DFT results

BiRuO<sub>3</sub> (space group R3c), under uniaxial strain of -1.5% in the [0001] direction by DFT (PBE) → lattice constant a 5.815 Å, length of lattice vector c 12.55 Å, mass density 9.708 g/cm³, ⟨d<sub>NN</sub>⟩ 2.127 Å, minimum distance from O to its nearest neighbors 2.063 Å, maximum distance from O to its first-shell neighbors 2.079 Å
wurtzite aluminum arsenide by r2SCAN+D3(BJ)-ATM → computed minimum direct band gap 2.336 eV [lab value: AlAs (zincblende, F-43m): smallest direct gap 2.95 eV (300 K)]
K2Te (space group Fm-3m), at 2 GPa by r2SCAN meta-GGA → mean atomic volume 41.0 Å³ per atom [lab value: K2Te (Fm-3m) at ambient pressure: volume 45.15 Å³/atom (diffraction)]
Hf<sub>5</sub>Pt<sub>3</sub>Si<sub>8</sub> (space group Pm) by r2SCAN meta-GGA → average distance from the Hf site to its first coordination shell 2.959 Å
TiFe3N (space group Pm-3m) by DFT (PBEsol) → mean atomic volume 10.3 Å³ per atom
WTeO<sub>6</sub> (space group R-3), (0001) in-plane biaxial strain of +1% by DFT (PBE) (remark: without LO-TO splitting) → maximum zone-center phonon frequency (no LO-TO splitting) 924 cm-1
NbSiC<sub>2</sub> (space group P3m1) by PET-OMat-S (machine-learned potential) → mean atomic volume 12.5 Å³ per atom
cubic STO, under uniaxial strain of +1% in the [110] direction by DFT (PBEsol) → mass density 5.126 g/cm³, ⟨d<sub>NN</sub>⟩ 2.109 Å, minimum distance from Ti to its nearest neighbors 1.944 Å, maximum distance from Ti to its first-shell neighbors 1.955 Å, mean transverse normal strain -0.234 % [lab value: unstrained SrTiO3 (tausonite, cubic perovskite, Pm-3m): density 5.12 g/cm³]
Sr<sub>3</sub>HfF<sub>10</sub> (space group Pmmm) by AM05 → mean atomic volume 13.2 Å³ per atom
Ba<sub>4</sub>ZrSn<sub>3</sub>O<sub>12</sub> (space group Im-3m) by DFT (PBE) → mean atomic volume 14.8 Å³ per atom
Hf4ZrN5 (space group R-3m) by MACE-MPA-0 (machine-learned potential) (remark: without LO-TO splitting) → maximum zone-center phonon frequency (no LO-TO splitting) 460 cm-1
SiGe<sub>3</sub> (space group P-6m2) by PET-OMat-S (machine-learned potential) → mean atomic volume 22.9 Å³ per atom